Calculated properties

DFT (r2SCAN) gives In₂PBi (#122) a cell volume per atom of 31.4 Å³/atom. DFT (LDA) predicts that Cs₂NbClI₅ (#107) (remark: doubtful: it includes the strain energy of another functional's geometry) has a ΔH_f of -1.38 eV atom⁻¹. rev-vdW-DF2 predicts that Pd₃Ni₄Ge₄ (#44) has a density of states N(E) averaged over approximately E_F ± 0.4 eV of 0.428 states/eV per atom. rVV10 gives the point defect Sb(Te) (site 1 of 3) in NbW₃S₅Te₃ (#156) (1 in 12) (remark: doubtful: the cell isn't fully relaxed) a density of states N(E) averaged over approximately E_F ± 0.4 eV of 0.425 states/eV per atom. DFT (LDA) predicts that the (010) facet of CsRbO₂Cl (#8) (7.3 Å film) (remark: doubtful: the cells may differ in a second way, such as a distortion that only some of them made, so their differences needn't come from the stated change) has a density of states N(E) averaged over approximately E_F ± 0.2 eV of 1.053 states/eV per atom. WC predicts that TaB (tantalum monoboride) (#225) has a density of states N(E) averaged over approximately E_F ± 0.4 eV of 0.205 states/eV per atom. r²SCAN+rVV10 gives the point defect Zn(Cd) in wurtz-stannite Ag₂CdSiS₄ (1 in 4) a computed largest E_g near the Fermi energy of 1.578 eV and a computed HOMO-LUMO energy gap ΔE_HL of 1.578 eV. Experiment gives undoped Ag2CdSiS4 (Pmn21) a band gap of 2.56 eV (powder, diffuse reflectance). DFT (r2SCAN) gives Zr substituting for Ta in TaNbW4 (P-3m1) (1 in 6) a lattice parameter a of 4.534 Å, a c-axis lattice parameter of 5.569 Å, a ⟨d_NN⟩ (dopant site, 8-fold coordination) of 2.807 Å and a lattice volume change on a per-atom basis of 0.468 %. PET-OMAD-S (machine-learned potential) gives CaZrP (#129) a minimum optical phonon frequency ω_min at the Γ point (imaginary modes negative) of 138.5 cm⁻¹. PET-MAD-S 1.6 (machine-learned potential) gives Ta₃C₂N (#40) a ΔH_f of -0.66 eV atom⁻¹. hybrid DFT (HSE06) predicts that Ge substituting for Tl in NaPdTl2F6 (I4/mmm) (1 in 6) (remark: doubtful: the cell isn't fully relaxed) has a substitution energy E_sub of -2.83 eV. DFT (r2SCAN) gives La₃YAu₄Ge₄ (#12) a cell volume per atom of 23.3 Å³/atom. DFT (r2SCAN) gives the point defect Pb(Sc) in Sc₆TeO₁₂ (#148) (1 in 12) (remark: doubtful: the cell isn't fully relaxed) a total spin moment per cell of 1 Bohr magnetons and a largest local magnetic moment (spin contribution) of 0.202 Bohr magnetons. DFT (r2SCAN) predicts that Ba₂Pt₃ZnSi₄ (#21) has a lattice parameter a of 6.229 Å, a b-axis lattice constant of 6.235 Å and a c-axis lattice parameter of 10.17 Å. DFT-PBEsol predicts that AlSnS₂ (#140) has a K_0 of 43 GPa. DFT (r2SCAN) gives the (100) surface of Co8Pt3 (C2/m) (11.7 Å film) a net magnetization of 1.54 μB per atom. optB88-vdW gives the (110) surface of Zr2Pt2AlBi (I-42d) (11.2 Å film) (remark: doubtful: it includes the strain energy of another functional's geometry) a γ_surf of 1.79 J m⁻². r²SCAN+SOC predicts that the (100) facet of Sn₂HgS₃ (#139) (7.9 Å film) (remark: doubtful: it includes the strain energy of another functional's geometry) has a γ_surf of 0.02 J m⁻². hybrid DFT (HSE06) gives the point defect Cl(O) (site 3 of 4) in Na₂Ca₂C₃O₉ (#38) (11.1% Cl) a computed largest E_g near the Fermi energy of 3.199 eV, a computed HOMO-LUMO energy gap ΔE_HL of 3.199 eV, a total spin moment per cell of 1 Bohr magnetons and a largest local magnetic moment (spin contribution) of 0.219 Bohr magnetons. In experiments on undoped Na2Ca2C3O9 (Amm2), the optical gap is 6.05 eV (powder, UV cutoff edge in diffuse reflectance). r²SCAN+SOC predicts that the (10-10) surface of ScZr8 (P6/mmm) (7.4 Å film) has a computed E_gap of 0.00 eV. DFT (LDA) gives a neutral Zn interstitial in Ba2Zn3In2 (C2/m) (28-atom cell, from the pure elements) (remark: doubtful: it includes the strain energy of another functional's geometry) a ΔE_f of 0.03 eV. DFT (r2SCAN) predicts that the point defect Mo(V) in A15 V₃Pt (#223) (1 in 24) has a substitution energy E_sub of 0.55 eV. r²SCAN+SOC predicts that the (10-10) facet of BaCa₃Pd (#194) (14.1 Å film) has a work function φ of 2.49 eV. hybrid DFT (HSE06) predicts that the point defect Ge(As) (site 2 of 2) in In₄P₂AsSb (#8) (1 in 6) (remark: doubtful: it includes the strain energy of another functional's geometry) has a substitution energy E_sub of 1.24 eV. DFT-PBEsol gives MgCdSeTe (#160) a C44 of 11.71 GPa, a Poisson's ratio (Voigt–Reuss–Hill average) of 0.353, a polycrystalline longitudinal sound velocity of 3.605 km s⁻¹, a v_t (polycrystal) of 1.719 km s⁻¹ and a Θ_D (elastic) of 184.7 K. DFT (r2SCAN) predicts that Cd₄SnS₅ (#139) has a cell volume per atom of 21.1 Å³/atom. DFT (r2SCAN) predicts that Ni₃CuAl₃ (#160) has a computed E_gap of 0.00 eV. DFT-PBEsol predicts that MoRh₄ (#87) has a C33 of 440.3 GPa, a C44 of 203.0 GPa, a Poisson's ratio (Voigt–Reuss–Hill average) of 0.275, a polycrystalline longitudinal sound velocity of 6.440 km s⁻¹, a v_t (polycrystal) of 3.587 km s⁻¹ and a Θ_D (elastic) of 495.7 K. DFT-PBEsol gives WCu4Al3 (P4/mmm) a cell volume per atom of 12.9 Å³/atom. DFT (r2SCAN) gives InAlPSb (#156) a density of states N(E) averaged over approximately E_F ± 0.4 eV of 0.058 states/eV per atom. optPBE-vdW predicts that the point defect Be(Fe) in FeCo₂Ga (#225) (1 in 8) has a density of states N(E) averaged over approximately E_F ± 0.4 eV of 0.502 states/eV per atom, a spin polarization near the Fermi level of -4.52 %, a total spin moment per cell of 34.14 Bohr magnetons and a largest local magnetic moment (spin contribution) of 2.694 Bohr magnetons. DFT (r2SCAN) gives a (110) film of Y₂ZnIn (about 10 Å thick, with Pb for the outermost In) a work function φ of 3.65 eV.